Q: What does r²SCAN give for U3As2P in P-3m1?
A: The largest atomic magnetic moment is 2.42 μB and the modulus of the electron spin polarization P(E_F) is 23 %.

Q: What does GGA-PBE give for intermetallic EuNiPt in P6_3/mmc?
A: The atomic volume is 21 Å³/atom.

Q: What does r²SCAN give for europium platinum arsenide (EuPtAs) in I4_1md?
A: The largest atomic magnetic moment is 6.74 μB, the saturation magnetic polarisation J_s is 0.00 T, the modulus of the electron spin polarization P(E_F) is 0.0 % and the min(E_non-FM) − E_FM is 0.0 meV per magnetic atom.
Experiment gives it a saturation moment per atom of 2.333 μB (tetragonal LaPtSi-type, single crystal, in a saturating field, 2 K, isothermal magnetisation).

Task: estimate the r²SCAN result for Li3NbS4 in I-42m.
Answer: formation enthalpy -1.3 eV atom⁻¹

Task: estimate the r2SCAN+U result for lead vanadium fluoride (PbVF7) in Pm.
Answer: atomic volume 14 Å³/atom

Q: What does r2SCAN+rVV10 give for BaBiF6 in R-3?
A: The atomic volume is 15 Å³/atom.

Task: estimate the r²SCAN result for intermetallic YNi4Au in F-43m.
Answer: volumetric mass density 10.42 g cm⁻³, decomposition energy (negative if stable) 32 meV per atom, cohesive energy 4.70 eV atom⁻¹ and density of states at the Fermi level 0.83 per eV per atom

Q: What does r²SCAN give for rubidium beryllium phosphide (Rb4BeP2) in R-3m?
A: The volumetric mass density is 2.70 g cm⁻³, the decomposition energy (negative if stable) is -72 meV per atom and the cohesive energy is 2.42 eV atom⁻¹.

Task: estimate the r²SCAN result for LiIr(SO4)2 in C2/m.
Answer: atomic volume 11 Å³/atom

Task: estimate the r2SCAN+rVV10 result for Cu2GaSe2I in I-4m2.
Answer: net magnetization 0.0 μ_B/atom

Q: What does r²SCAN give for C3HS5Cl in P1?
A: The formation enthalpy is 0.1 eV atom⁻¹.

Task: estimate the GGA-PBE result for potassium nickel arsenide (K2NiAs2) in Immm.
Answer: volumetric mass density 3.46 g cm⁻³, decomposition energy (negative if stable) 57 meV per atom, cohesive energy 2.86 eV atom⁻¹ and density of states at the Fermi level 0.535 per eV per atom